{"formula": "B11 TiAu", "sg": "P4/nmm", "case": "-0.8% uniaxial strain along [001]", "xc": "r2SCAN", "cell volume per atom [A^3/atom]": 16.8, "experiment": "unstrained TiAu (Pm-3m): volume = 17.23 Å³/atom (diffraction)"}
{"formula": "GeI6Pb2", "sg": "R-3m", "xc": "HSE06", "calculated Eg^dir [eV]": 2.413, "reciprocal of the direction-averaged inverse hole effective mass [m_e]": 0.745}